delafossite CuAlO2 (R-3m), (11-20) surface, 7.1 Å film | hybrid DFT (HSE06) | theoretical energy gap 2.96 eV
LaAuSTe (#166) | HSE06+D3(BJ) (remark: doubtful) | theoretical energy gap 0.21 eV
Fr₃KCl₄ (#65) | MS0 | theoretical energy gap 4.96 eV
Cs₂InCrI₂Cl₄ (#139) | DFT-LDA | theoretical energy gap 0.84 eV
Fe₃Al (#194) | hybrid DFT (HSE06) | theoretical energy gap 0.00 eV; vs lab value: Fe3Al (Fm-3m): band gap 0 eV (metallic, no gap)
Mn₂ZnC(11-20) slab (#160), 8.4 Å thick film | hybrid DFT (HSE06) | theoretical energy gap 0.00 eV
MgC2 (P42/mnm), (100) surface, 7.8 Å film | hybrid DFT (HSE06) | theoretical energy gap 3.65 eV
BaCuBi (#109) | DFT-LDA | theoretical energy gap 0.00 eV
ordered SnS₀.₅Se₁.₅ (#31) | HSE06+D3 | theoretical energy gap 1.38 eV
TlIn₂N₃O₆ (#5) | hybrid DFT (HSE06) | theoretical energy gap 2.18 eV
K₂Ag₂GeSe₄(010) slab (#70), 10.2 Å thick film | rSCAN | theoretical energy gap 1.85 eV; vs lab value: bulk K2Ag2GeSe4 (orthorhombic): band gap 2.0 eV
La₄PdNi(101) slab (#124), 4.7 Å thick film | hybrid DFT (HSE06) | theoretical energy gap 0.00 eV
Ge₂Sb₂SeTe₄ (#8) | hybrid DFT (HSE06) | theoretical energy gap 0.00 eV; vs lab value: Ge2Sb2SeTe4 (alloy, R-3m): band gap 0.59 eV (film, FTIR reflectance and ellipsometry)
Pt2Ag (P-3m1), (10-10) surface, 11.9 Å film | DFT (PBEsol) | theoretical energy gap 0.00 eV
Zr₃Al₂O(001) slab (#213), 7.3 Å thick film | DFT-LDA | theoretical energy gap 0.00 eV
monoclinic MnGeO₃(001) slab, 7.7 Å thick film | DFT (r2SCAN) (remark: not the ground state) | theoretical energy gap 0.52 eV
PdAu2Sn2Sb2 (C2/m) | r2SCAN+SOC | theoretical energy gap 0.00 eV
Pb₃Sn₂Se₅, (010) slab, around 9 Å thick, {100} surface in the parent cubic setting | HSE12+SOC | theoretical energy gap 0.41 eV
BaMgBiH(11-20) slab (#156), 4.8 Å thick film | hybrid DFT (HSE06) | theoretical energy gap 1.51 eV
wurtzite CdTe (#186) | HSEsol | theoretical energy gap 1.55 eV; vs lab value: CdTe (P63mc): band gap 1.47 eV (film, UV-Vis absorption)
Hf₃PtS₈ (#10), two-dimensional (2D) nanosheet, N = 2 layers | TASK | theoretical energy gap 1.71 eV
SrFeO₆I (#149) | BLYP (remark: not the ground state) | theoretical energy gap 0.16 eV
AuInBi(11-20) slab (#186), 4.5 Å thick film | hybrid DFT (HSE06) | theoretical energy gap 0.00 eV
BiSb₃SeTe₅ (#44) | DFT (PBEsol) | theoretical energy gap 0.00 eV
CdPbAsP(010) slab (#9), 8.6 Å thick film | r2SCANh | theoretical energy gap 1.07 eV
Cs₂MgCl₄(100) slab (#139), 7.6 Å thick film | N12-SX | theoretical energy gap 4.94 eV
NiRhF₆(10-10) slab (#148), 4.3 Å thick film | HSE12s | theoretical energy gap 0.39 eV
SrRu₂GeAs(100) slab (#107), 8.5 Å thick film | DFT-LDA | theoretical energy gap 0.00 eV
Rh₂PdSi₂(100) slab (#127), 13.8 Å thick film | hybrid DFT (HSE06) | theoretical energy gap 0.00 eV
Ti2VSi2Ge (Cmmm) | PBEsol+DMFT | theoretical energy gap 0.00 eV
HfZr₂TiN₄(11-20) slab (#187), 4.6 Å thick film | hybrid DFT (HSE06) | theoretical energy gap 0.00 eV
ScAgGe (#189) | DFT-LDA | theoretical energy gap 0.00 eV